formula & symmetry & case & experiment & method & cell volume per atom [Å³/atom] \\
\hline
Mg4In2O6(O2) & P-1, #2 & - & - & r²SCAN & 11.0 \\
BiNbO4 & Cmc21, #36 & - & BiNbO4 (P-1): volume = 13.55 Å³/atom (diffraction) & SCAN & 14.3 \\
MnGeO2(BO3) & P21/c & - & - & r2SCAN+U & 9.9 \\
LaScC2 & C2/m, #12 & - & - & r²SCAN & 17.3 \\
YRhOsS5 & P2, #3 & no spin & - & r2SCAN+rVV10 & 17.9 \\
eta-carbide-type Ti4Cu2O & - & - & volume = 13.35 Å³/atom (diffraction) & r²SCAN & 13.2 \\
Hf3Te5 & C2/m, #12 & - & - & r2SCAN+rVV10 & 28.8 \\
Ta2MoC2 & Immm, #71 & - & - & r²SCAN & 12.4 \\
MgGa2GeO6 & P-1, #2 & - & - & r²SCAN & 10.7 \\
Co2Mn3SiO10(OH)2 & P2/m, #10 & - & - & r2SCAN+rVV10 & 8.0 \\
BeAlAsTe & R3m, #160 & - & - & r²SCAN & 22.9 \\
TiTeF8 & Pbca & - & - & r2SCAN+rVV10 & 13.9 \\